Mo2Se3Te (space group P3m1), +1% uniaxial strain along [11-20] / GW (G0W0 from PBE) (remark: doubtful) / calculated bandgap: 0.9 eV [experimental value: Mo2Se3Te (alloy, P63/mmc): optical gap = 1.42 eV (1 layer, photoluminescence peak)]
Ga$_{5}$AlP$_{3}$As$_{3}$ (space group #25), -1% [001] uniaxial strain / GFN1-xTB (tight binding) / volume per atom: 23 A^3/atom
ZrTaNbN3 (space group Amm2), -1.5% uniaxial strain along [100] / GGA-PBEsol / unit-cell edge length a: 5.435 Å / length of lattice vector b: 3.023 Å / c: 15.72 Å / density: 10.47 g/cm3 / average nearest-neighbor distance ⟨d$_{NN}$⟩: 2.182 Å / smallest first-neighbour distance of zirconium: 2.233 Å
LaYAl2O6 (space group I-42m), +3% biaxial strain in the (100) plane, other dimensions held / PET-OMAD-S (machine-learned potential) / energy relative to the unstrained structure: 26.12 meV per atom / avg. in-plane stress (+ = tension): 12.53 GPa
WMoSb$_{2}$ (space group #187), (10$\bar{1}$0) in-plane biaxial strain of +1.6% / GGA-PBEsol / average DOS within approximately ±0.2 eV of the Fermi level: 0.561 states/eV per atom / mean Fermi velocity ⟨v$_{F}$⟩: 4.779 10⁵ m/s
Pb$_{2}$ZnSeTe$_{2}$ (space group #156) / LDA / calculated bandgap: 0.0 eV
SnIn$_{2}$S$_{2}$Te$_{2}$ (space group #119) / GGA-PBE / volume per atom: 28 A^3/atom
TaMoSe$_{2}$Te$_{2}$ (space group #156), (0001) in-plane biaxial strain of -1.2% / rev-vdW-DF2 / average DOS within approximately ±0.2 eV of the Fermi level: 0.551 states/eV per atom / energy relative to the unstrained structure: 4.035 meV per atom / avg. in-plane stress (+ = tension): -2.139 GPa
Ge3SSeTe (space group Imm2) / revPBE (remark: doubtful: the gap is so narrow that the bands may be inverted) / harmonic mean of the directional hole effective masses: 0.132 m_e
TaRu$_{3}$ (space group #221), +1.5% [110] uniaxial strain / LAK / calculated bandgap: 0.0 eV
W$_{2}$MoN$_{3}$ (space group #38) / r²SCAN / maximum first-shell Mo–neighbour separation r$_{max}$: 2.226 Å
LiNbF6 (space group R-3) / PW91 / volume per atom: 16 A^3/atom